- BrClLi2 (R-3m): DFT-PBEsol elastic stiffness coefficient c33 58.62 GPa, elastic stiffness coefficient c44 23.83 GPa, VRH Poisson's ratio 0.208, polycrystalline longitudinal sound velocity 4.583 km/s, isotropic aggregate V_S 2.782 km/s, Θ_D (elastic) 347.2 K
- HfSSe (P3m1): rev-vdW-DF2 elastic stiffness coefficient c33 39.46 GPa, elastic stiffness coefficient c44 11.54 GPa, VRH Poisson's ratio 0.213
- 1T-SnSe2 (P-3m1): optB88-vdW elastic stiffness coefficient c33 27.68 GPa, elastic stiffness coefficient c44 8.83 GPa, VRH Poisson's ratio 0.272
- ZrN (zirconium(III) nitride) (P6_3/mmc): DFT-PBE elastic stiffness coefficient c33 512.1 GPa, elastic stiffness coefficient c44 108.3 GPa, VRH Poisson's ratio 0.252, polycrystalline longitudinal sound velocity 7.789 km/s, isotropic aggregate V_S 4.486 km/s, Θ_D (elastic) 643.8 K [measured: ZrN (Fm-3m): Poisson's ratio 0.26, Debye temperature 515 K (calorimetric, heat capacity)]
- Al2TeSe (R3m): PBE+D3(BJ) elastic stiffness coefficient c33 34.01 GPa, elastic stiffness coefficient c44 9.86 GPa, harmonic mean of the directional hole effective masses 0.339 m₀
- Cd3S2Se (P-3m1): DFT (LDA) elastic stiffness coefficient c33 128.2 GPa, elastic stiffness coefficient c44 48.09 GPa, VRH Poisson's ratio 0.309, polycrystalline longitudinal sound velocity 4.580 km/s, isotropic aggregate V_S 2.406 km/s, Θ_D (elastic) 295.2 K
- wurtzite CdSe (P63mc): DFT-PBEsol elastic stiffness coefficient c33 82.90 GPa, elastic stiffness coefficient c44 12.84 GPa, VRH Poisson's ratio 0.368, polycrystalline longitudinal sound velocity 3.576 km/s, isotropic aggregate V_S 1.635 km/s, Θ_D (elastic) 179.9 K [measured: C33 83.6 GPa (single crystal, 298 K), C44 13.2 GPa (at room temperature, on a single crystal), Poisson's ratio 0.37, longitudinal speed of sound 3.63 km/s, transverse speed of sound 1.59 km/s, Debye temperature 181 K]
- Al2BiP (R3m), in the Al2PSb lattice: DFT-PBEsol elastic stiffness coefficient c33 130.7 GPa, elastic stiffness coefficient c44 24.76 GPa
- KNa2AsO4 (I-42m): DFT-PBEsol elastic stiffness coefficient c33 41.00 GPa, elastic stiffness coefficient c44 25.13 GPa, VRH Poisson's ratio 0.295, polycrystalline longitudinal sound velocity 4.765 km/s, isotropic aggregate V_S 2.570 km/s, Θ_D (elastic) 346.4 K
- wurtzite aluminium arsenide (P6_3mc), in the GaAs lattice: WC elastic stiffness coefficient c33 146.2 GPa, elastic stiffness coefficient c44 30.83 GPa, VRH Poisson's ratio 0.275, polycrystalline longitudinal sound velocity 5.766 km/s, isotropic aggregate V_S 3.215 km/s, Θ_D (elastic) 374.7 K [measured: unstrained AlAs (F-43m): longitudinal speed of sound 5.7 km/s (approximate, derived from GaAs/AlAs superlattice line frequencies with elastic model, along growth axis, Raman folded acoustic phonons); unstrained AlAs (cubic, F-43m): Debye temperature 417 K (300 K); unstrained AlAs (zincblende, F-43m): Poisson's ratio 0.3]
- AlGaSb2 (P-4m2): DFT-PBE elastic stiffness coefficient c33 74.45 GPa, elastic stiffness coefficient c44 36.21 GPa, VRH Poisson's ratio 0.245, empirically predicted hardness H_V 4.378 GPa, polycrystalline longitudinal sound velocity 4.279 km/s, isotropic aggregate V_S 2.488 km/s [measured: Al0.5Ga0.5Sb (alloy, F-43m): Knoop hardness 335 kgf/mm² (polycrystal)]
- Hf3N8Sn3 (P-6): DFT-PBE elastic stiffness coefficient c33 241.0 GPa, elastic stiffness coefficient c44 31.26 GPa
- hexagonal tungstia (P6/mmm): DFT (r2SCAN) elastic stiffness coefficient c33 609.4 GPa, elastic stiffness coefficient c44 63.64 GPa, VRH Poisson's ratio 0.241, polycrystalline longitudinal sound velocity 7.452 km/s, isotropic aggregate V_S 4.351 km/s, Θ_D (elastic) 581.6 K [measured: WO3 (phase not stated): Debye temperature 380 K (1 to 55 K, calorimetric, heat capacity)]
- CdS2Zn (P3m1), in the CdZnSe2 lattice: PBE+D3 elastic stiffness coefficient c33 77.50 GPa, elastic stiffness coefficient c44 19.50 GPa
- Cu2GaScO4 (P-3m1): DFT-PBEsol elastic stiffness coefficient c33 440.7 GPa, elastic stiffness coefficient c44 22.95 GPa, harmonic mean of the directional hole effective masses 1.299 m₀
- GaInTe3 (R32): DFT (r2SCAN) elastic stiffness coefficient c33 78.49 GPa, elastic stiffness coefficient c44 4.08 GPa, VRH Poisson's ratio 0.420, polycrystalline longitudinal sound velocity 3.143 km/s, isotropic aggregate V_S 1.170 km/s, Θ_D (elastic) 126.8 K
- O6PbSrTi2 (I4mm): DFT-PBE elastic stiffness coefficient c33 42.71 GPa, elastic stiffness coefficient c44 55.32 GPa, VRH Poisson's ratio 0.255, polycrystalline longitudinal sound velocity 4.538 km/s, isotropic aggregate V_S 2.602 km/s, Θ_D (elastic) 367.4 K
- Mo3Te8Ti (P-6m2): rVV10 elastic stiffness coefficient c33 44.95 GPa, elastic stiffness coefficient c44 13.49 GPa
- HfS4Sn (P-3m1), in the HfSnSe4 lattice: PBE+D3(BJ) elastic stiffness coefficient c33 7.73 GPa, elastic stiffness coefficient c44 5.39 GPa, VRH Poisson's ratio 0.128
- beta-InSe (P63/mmc), started as P63/mmc: PBE+D3(BJ) elastic stiffness coefficient c33 36.93 GPa, elastic stiffness coefficient c44 8.53 GPa
- AsLi2NPb (P4/mmm): RPBE elastic stiffness coefficient c33 103.4 GPa, elastic stiffness coefficient c44 15.67 GPa
- γ-zinc(II) chloride: r2SCAN+D3(BJ) elastic stiffness coefficient c33 21.39 GPa, elastic stiffness coefficient c44 11.32 GPa, VRH Poisson's ratio 0.282
- SSeTi (P-3m1): rev-vdW-DF2 elastic stiffness coefficient c33 38.56 GPa, elastic stiffness coefficient c44 5.81 GPa, VRH Poisson's ratio 0.305
- wurtzite InP (P63mc): DFT-PBEsol elastic stiffness coefficient c33 130.5 GPa, elastic stiffness coefficient c44 26.34 GPa
- Ga2InO6Sc (P3m1): DFT-PBEsol elastic stiffness coefficient c33 278.3 GPa, elastic stiffness coefficient c44 75.11 GPa, VRH Poisson's ratio 0.357, polycrystalline longitudinal sound velocity 6.692 km/s, isotropic aggregate V_S 3.156 km/s, Θ_D (elastic) 467.5 K
- C7Si (P3m1): DFT (r2SCAN) elastic stiffness coefficient c33 1028 GPa, elastic stiffness coefficient c44 306.7 GPa, VRH Poisson's ratio 0.119, empirically predicted hardness H_V 53.72 GPa, polycrystalline longitudinal sound velocity 15.52 km/s, isotropic aggregate V_S 10.20 km/s
- Mg2ZrTiO6 (P4/mmm): DFT-PBEsol elastic stiffness coefficient c33 345.6 GPa, elastic stiffness coefficient c44 55.09 GPa
- wurtzite GaAs (P63mc): DFT-PBE elastic stiffness coefficient c33 138.7 GPa, elastic stiffness coefficient c44 32.38 GPa, VRH Poisson's ratio 0.231, empirically predicted hardness H_V 6.033 GPa, polycrystalline longitudinal sound velocity 4.748 km/s, isotropic aggregate V_S 2.809 km/s [measured: GaAs (F-43m): longitudinal speed of sound 5.24 km/s, transverse speed of sound 3.35 km/s (300 K); GaAs (phase not stated): Knoop hardness 750 kgf/mm² (single crystal, 25 g indentation load); GaAs (sphalerite, F-43m): Poisson's ratio 0.29]
- C3Ge (P-4m2): GFN1-xTB (tight binding) elastic stiffness coefficient c33 583.8 GPa, elastic stiffness coefficient c44 230.4 GPa, VRH Poisson's ratio 0.220, empirically predicted hardness H_V 30.37 GPa, polycrystalline longitudinal sound velocity 10.34 km/s, isotropic aggregate V_S 6.200 km/s
- MoSSe (P-6m2): PBE+D3(BJ) elastic stiffness coefficient c33 64.45 GPa, elastic stiffness coefficient c44 21.77 GPa, VRH Poisson's ratio 0.202
- As2GaIn2P (P3m1): DFT (r2SCAN) elastic stiffness coefficient c33 129.9 GPa, elastic stiffness coefficient c44 30.22 GPa, VRH Poisson's ratio 0.274, empirically predicted hardness H_V 5.145 GPa, polycrystalline longitudinal sound velocity 4.597 km/s, isotropic aggregate V_S 2.566 km/s
- Mg3O4Zn (P4/mmm): DFT-PBE elastic stiffness coefficient c33 255.7 GPa, elastic stiffness coefficient c44 122.6 GPa, VRH Poisson's ratio 0.230, polycrystalline longitudinal sound velocity 8.191 km/s, isotropic aggregate V_S 4.848 km/s, Θ_D (elastic) 747.8 K